Calculated properties

## tetragonal SrCu₂Sb₂ (P4/nmm)
DFT-PBE results
DOS within ~0.2 eV of E_F: 0.299 states/eV per atom

## Pt₂Ni₃, thin (100)-oriented layer, ≈8-Å-thick layer, film plane {211} in the underlying cubic frame, outermost Pt exchanged for Au
DFT-PBE results
DOS within ~0.2 eV of E_F: 1.584 states/eV per atom
spin polarization near the Fermi level: -76.65 %
maximum local spin moment: 0.832 Bohr magnetons

## monoclinic yttrium niobate (P2/c), (0 0 1) slab, 10.5 Å thick film
RPBE results
ionization energy: 6.8 eV

## Suzuki-type Li₆MgCl₈, neutral vacant Cl site (VCl) (6-fold site), 30-atom host supercell, chemical potentials taken from the elemental phases
MACE-MPA-0+D3(BJ) (machine-learned potential) results
formation energy: 3.7 eV

## rhombohedral BiSbSe₂Te (R3m)
r2SCAN+rVV10 results
theoretical minimum direct energy gap: 0.765 eV
measured: BiSbSe2Te (alloy, R-3m): band gap 0.26 eV (5 K, onset of infrared transmittance)

## CdHg4Se4Te (Imm2), (010) surface, 9.0 Å film
PBE+D3(BJ) results
theoretical bandgap: 0.6 eV

## GeBi2Sb2Te7 (P3m1), neutral Sb vacancy (site 1 of 2), 36-atom cell, from the pure elements
r2SCAN+rVV10 results
remark: doubtful: it includes the strain energy of another functional's geometry
formation energy: 2.4 eV

## rhombohedral ordered In₀.₅Ga₀.₂₅Al₀.₂₅As (R3m), Ga-site Si (SiGa), substitution level 1/4
PET-OMAD-S+D3(BJ) (machine-learned potential) results
substitution energy E_sub: 0.8 eV

## B2 LuAu (Pm-3m)
DFT-PBEsol results
mean atomic volume: 21 Å^3/atom
measured: volume 21.35 Å³/atom (diffraction)

## rhombohedral ordered CdS₀.₅Se₀.₅ (R3m), neutral S on the Se site (SSe), 28-atom host supercell, chemical potentials taken from the elemental phases
DFT-PBEsol results
formation energy: -0.2 eV

## rhombohedral Al₂CTe (R3m), (112̄0) slab, 11.0 Å thick film
r2SCAN+D3(BJ) results
remark: doubtful: it includes the strain energy of another functional's geometry
surface energy γ: 0.5 J/m2

## tetragonal SnPb₃O₄ (I4mm)
r2SCAN+rVV10 results
ΔE_f: -1.3 eV/atom

## AlVSe4 (I-4)
DFT-PBEsol results
unit-cell edge length a: 5.460 angstrom
c-axis length: 10.13 angstrom

## orthorhombic GaAl₂As₃ (Imm2), (0 1 0) slab, 12.2 Å thick film
HSE06@PBE results
theoretical minimum direct energy gap: 2.273 eV

## La4HfZr2O12 (R-3)
DFT-r2SCAN results
remark: doubtful: it includes the strain energy of another functional's geometry
ΔE_mix vs. R3̄ La₄Zr₃O₁₂ and R3̄ La₄Hf₃O₁₂: -1.916 meV/atom

## C (Fmmm), neutral C vacancy, 24-atom cell
SCC-DFTB+LJ (tight binding) results
remark: doubtful: the moment doesn't fit the electron count, so bands are partly filled on this k-mesh
theoretical energy gap between occupied and unoccupied states: 0.000 eV

## orthorhombic ordered Si₀.₇₅Ge₀.₂₅O₂ (Cmmm), neutral Ge on the Si site (GeSi) (site 1 of 2), supercell of 24 atoms
HSE06@PBE results
theoretical width of the largest electronic gap close to E_F: 5.935 eV
theoretical energy gap between occupied and unoccupied states: 5.935 eV

## orthorhombic Li₂VAlO₄ (Pmmn), (1 0 0) slab, 10.1 Å thick film
DFT-HSE06 results
net spin moment: 0.2 μ_B/atom

## monoclinic CdNiCl₄ (C2/m)
rVV10 results
mean atomic volume: 22 Å^3/atom

## tetragonal NaBi (P4/mmm), Na-site Zr (ZrNa), substitution level 1/16
DFT-r2SCAN results
DOS within ~0.4 eV of E_F: 0.344 states/eV per atom

## monoclinic ordered Ta₀.₅Nb₀.₅C (C2/m), (0 1 0) slab, 4.7 Å thick film
DFT-PBE results
⟨d_NN⟩: 2.176 angstrom
height difference between the highest and lowest nuclei in the film: 3.185 angstrom
shortest interatomic distance: 2.117 angstrom

## cubic titanium (Fm3̄m), neutral H in an interstitial position (Hᵢ), supercell of 36 atoms
WC results
DOS within ~0.4 eV of E_F: 1.587 states/eV per atom

## rhombohedral Hf₆ZrC₄N₃ (R3m), C-site B (BC) (site 1 of 4), 25% B doping
DFT-PBEsol results
DOS within ~0.4 eV of E_F: 0.248 states/eV per atom

## L12 NbCo₃ (Pm3̄m), (1 1 1) slab, 4.1 Å thick film
DFT-PBE results
remark: doubtful: it includes the strain energy of another functional's geometry
surface energy γ: 2.5 J/m2

## trigonal MnTiAsSb (P3m1)
DFT-PBEsol results
DOS within ~0.2 eV of E_F: 0.686 states/eV per atom
mean Fermi speed: 3.202 10⁵ m/s
spin polarization near the Fermi level: 9.89 %
maximum local spin moment: 3.114 Bohr magnetons

## orthorhombic BiCrS₂Br₂ (Pmm2), 2D form, 2-layer stack
DFT (LDA) results
net spin moment: 0.5 μ_B/atom

## trigonal NbW₂C₂N (P3m1), N-site P (PN), substitution level 1/4
DFT (LDA) results
unit-cell edge length a: 2.938 angstrom
c-axis length: 8.613 angstrom
mean dopant–neighbour distance over the 6 closest atoms: 2.320 angstrom
per-atom volume change ΔV/V_0: 3.795 %

## tetragonal zirconium oxysulfide (P4/nmm), (1 0 0) slab, 5.4 Å thick film
DFT (LDA) results
remark: doubtful: it includes the strain energy of another functional's geometry
surface energy γ: 1.6 J/m2

## orthorhombic ordered Zr₀.₅Ti₀.₅Si (Pmn2₁), (1 0 0) slab, 7.5 Å thick film
DFT-PBEsol results
DOS within ~0.2 eV of E_F: 0.579 states/eV per atom

## Sb2S3 (R-3m), sheet, 2 layers
r2SCAN+D3(BJ) results
ionization energy: 5.7 eV

## orthorhombic ordered PdGe₀.₅Si₀.₅ (Pmn2₁)
DFT-PBEsol results
mean atomic volume: 15 Å^3/atom

## Ag3Cd (P63/mmc), (0001) surface, 9.6 Å film
DFT-PBEsol results
⟨d_NN⟩: 2.880 angstrom
height difference between the highest and lowest nuclei in the film: 7.365 angstrom
shortest interatomic distance: 2.869 angstrom